First-principles data

C1 Si1 W2 (Imm2, no. 44) was studied in LDA, where its formation energy equals 0.2 eV/atom.
Bi1 Ca1 Na1 (F-43m, no. 216) was studied in PBEsol, where its hole mass (harmonic mean over directions) equals 1.591 m_e, its shear modulus (Hill average) equals 15.50 GPa, its Young's modulus (Hill average) equals 38.81 GPa, its elastic constant C11 equals 46.82 GPa and its elastic constant C12 equals 15.72 GPa.
Ag1 Cl1 (P4_2/mnm, no. 136) was studied in HSEsol, where its calculated band gap equals 2.5 eV. In the lab, Ag1 Cl1 (Fm-3m) shows a band gap of 3.0 eV.
Within PBEsol, Al1 As1 O4 (F-43m, no. 216) is found to have a Poisson's ratio (Hill average) of 0.367, a longitudinal speed of sound in a polycrystal of 8.058 km/s, a transverse speed of sound in a polycrystal of 3.698 km/s and an elastic Debye temperature of 456.4 K.
Fe1 Te1 (P6_3/mmc, no. 194) was studied in LDA, where its density of states within about 0.2 eV of the Fermi level equals 0.998 states/eV per atom, its mean Fermi velocity equals 2.796 10⁵ m/s, its spin polarisation near the Fermi level equals -43.36 % and its largest spin moment on one atom equals 2.083 μB. Measurements on Fe1 Te1 (P4/nmm) find an ordered moment of 2 μB (for Fe, approximate, slightly off-stoichiometric).
Within PET-MAD-S 1.6 (machine-learned potential), antiperovskite Mg3NSb is found to have a volume of 16 Å³/atom.
Within LDA, Cu1 Ir1 (P4/nmm, no. 129) is found to have an elastic Debye temperature of 386.3 K.
Within HSE06, La1 O4 Ta1 (I4_1/a, no. 88) is found to have a calculated band gap of 6.4 eV.
Within TPSS, Ba3Sr (P4/mmm) is found to have a mean Fermi velocity of 2.628 10⁵ m/s.
C7 Pb1 Si6 (I-4m2, no. 119) was studied in r2SCAN, where its calculated smallest direct gap equals 1.093 eV.
Within PBEsol, Al1 Ca1 Pd2 (Pmmn, no. 59) is found to have a shear modulus (Hill average) of 24.58 GPa, a Young's modulus (Hill average) of 64.89 GPa, a Poisson's ratio (Hill average) of 0.320, a longitudinal speed of sound in a polycrystal of 3.948 km/s, a transverse speed of sound in a polycrystal of 2.031 km/s and an elastic Debye temperature of 251.6 K.
Within HSE06, Ge2Si (I-4m2) (+4.5% shear strain between [001] and [110]) is found to have a calculated band gap of 0.7 eV.
Within HSE06, Li1 S1 Tl1 (P3m1, no. 156) is found to have a calculated band gap of 1.9 eV.
Co3 Cu1 Ta2 (R-3m, no. 166) (+2.25% shear strain between [0001] and [1-100]) was studied in EAM (force field), where its lowest optical phonon at the zone centre (negative if imaginary) equals 55.94 cm⁻¹.
IrGa2 (P-62m) was studied in SG4, where its density of states within about 0.2 eV of the Fermi level equals 0.299 states/eV per atom.
Within PET-OMAD-S (machine-learned potential), Ag1 Al2 Cu1 Se4 (I-4, no. 82) is found to have a transverse speed of sound in a polycrystal of 2.048 km/s and an elastic Debye temperature of 242.5 K.
Within PBEsol, herzenbergite (SnS) (+3% biaxial strain in the (001) plane, other dimensions held) is found to have an energy relative to the unstrained cell of 10.87 meV/atom and a mean in-plane stress, positive in tension of 2.237 GPa.
Within SevenNet-0 (machine-learned potential), As4 Be1 Cd1 Ge2 (I-4, no. 82) is found to have a lowest optical phonon at the zone centre (negative if imaginary) of 55.13 cm⁻¹.
Within PET-OMat-S (machine-learned potential), Al10 Mn1 Re1 (Imm2, no. 44) is found to have a formation energy of -0.2 eV/atom.
Within PET-MAD-S 1.6 (machine-learned potential), Br6 Cs1 Nb1 (R-3m, no. 166) is found to have an elastic constant C11 of 20.19 GPa, an elastic constant C12 of 7.89 GPa, an elastic constant C13 of 2.76 GPa, an elastic constant C33 of 23.13 GPa and an elastic constant C44 of -2.16 GPa.
Cl6 Cs2 Zr1 (P-3m1, no. 164) (+0.5% uniaxial strain along [1-100]) was studied in PBEsol, where its volume equals 30 Å³/atom. In experiments on unstrained Cl6 Cs2 Zr1 (Fm-3m), the volume is 31.50 Å³/atom (diffraction).
Within r2SCAN, Pb2SnS2Te (P-3m1) (+2.4% uniaxial strain along [0001]) is found to have an energy relative to the unstrained cell of 2.508 meV/atom and a uniaxial stress, positive in tension of 1.216 GPa.
Within PBEsol, LiAlSe2 (I-42d) (remark: without LO-TO splitting) is found to have a highest zone-center phonon frequency of 375 cm-1.
Lu1 N2 Ta1 (P6_3/mmc, no. 194) was studied in r2SCAN, where its lattice constant a equals 3.131 Å, its lattice constant c equals 10.88 Å, its density equals 13.80 g/cm³ and its mean distance to the nearest neighbour equals 2.249 Å.
PdIn2F6 (Fm-3m) was studied in PBEsol (remark: doubtful: two programs disagree under PBEsol), where its calculated band gap equals 0.7 eV.
Ti3Ir2NiAl3 (P-62m) (+4.5% biaxial strain in the (0001) plane, other dimensions held) was studied in r2SCAN, where its lowest optical phonon at the zone centre (negative if imaginary) equals 85.41 cm⁻¹.
Cs2Li4Br3Cl3 (I222) was studied in PBEsol, where its static dielectric constant equals 6.
Within HSE06, Cu1 Ga1 S2 (R-3m, no. 166) is found to have a calculated band gap of 1.6 eV. In experiments on Cu1 Ga1 S2 (chalcopyrite, I-42d), the band gap is 2.48 eV (polycrystal, 300 K, direct, photoacoustic spectroscopy).
Within HSE06, B2 N1 P1 (Pmc2_1, no. 26) (+3.6% biaxial strain in the (001) plane, other dimensions held) is found to have a calculated smallest direct gap of 1.848 eV.
Within TM, Ag1 In1 Se4 Zn2 (I-42m, no. 121) is found to have a hole mass (harmonic mean over directions) of 0.210 m_e.
Au2 Mg1 Mn1 N2 Pt4 (I4/mmm, no. 139) was studied in r2SCAN (remark: not the ground state), where its formation energy equals -0.1 eV/atom.
Ca2GeP2 (Cmc21) was studied in r2SCAN, where its formation energy equals -0.9 eV/atom.